Crystal; Symmetry; Method; Result; expt.
strontium plutonium sulfide (SrPu4S8); #12; r2SCAN+rVV10; "nearest-neighbour Pu–S distance 2.68 angstrom; nearest-neighbour Sr–S distance 3.00 angstrom"; -
beta-aluminum trihydride; -; HSE06; computed E_g 4.32 eV; AlH3 (R-3c): optical gap 3.72 eV (powder, UV-vis diffuse reflectance absorption edge)
La4Rh2Au5 intermetallic; #10; r2SCAN; "imaginary part of the interband dielectric function at 0.5 eV 68; imaginary part of the interband dielectric function at 0.75 eV 40; imaginary part of the interband dielectric function at 1 eV 32; imaginary part of the interband dielectric function at 1.25 eV 26; imaginary part of the interband dielectric function at 1.5 eV 21; imaginary part of the interband dielectric function at 2 eV 16"; -
Ti4NbRh5 intermetallic; #123; r2SCAN; (ρλ)_max (worst transport axis) 34.4 ×10⁻¹⁶ Ω m²; -
scandium gold nitride (Sc3AuN); #167; r2SCAN; "ε′(633 nm) 5.6; absorptive part ε_2 of the complex permittivity for 633 nm light 10"; -
ordered Ge0.4375Si0.5625; #1; r2SCAN; "distance to the convex hull 9 meV atom⁻¹; cohesive energy E_c 4.31 eV/atom; density 3.73 g/cc"; -
VCoRuRh; Pmmm; r2SCAN; "width of the hyperbolic frequency range 0.00 eV; average interband contribution to Im(ε) in the 800–2500 nm range 72"; -
BaSm2PdO5; P4/mbm; r2SCAN; "5p orbital population per Ba atom (occupied states) 5.9; barycentre of the filled part of the Ba 5p band referenced to the valence band edge E_v -11.53 eV; 5d orbital population per Sm atom (occupied states) 1.3; barycentre of the filled part of the Sm 5d band referenced to the valence band edge E_v -2.91 eV; 4d orbital population per Pd atom (occupied states) 8.5; barycentre of the filled part of the Pd 4d band referenced to the valence band edge E_v -2.31 eV"; -
calcium gallium antimonide (Ca6GaSb2); #189; r2SCAN+rVV10; D(E_F) with spin-orbit interaction 0.27 per eV per atom; -
Sr5(BO3)3Cl; #20; r2SCAN; volume per atom 14.7 Å³/atom; volume 14.64 Å³/atom (diffraction)
CuGe3P4; #31; r2SCAN; (ρλ)_max (worst transport axis) 361 ×10⁻¹⁶ Ω m²; -
CaMn3Ge2; P63/mmc; r2SCAN; enthalpy of formation -0.37 eV/atom; -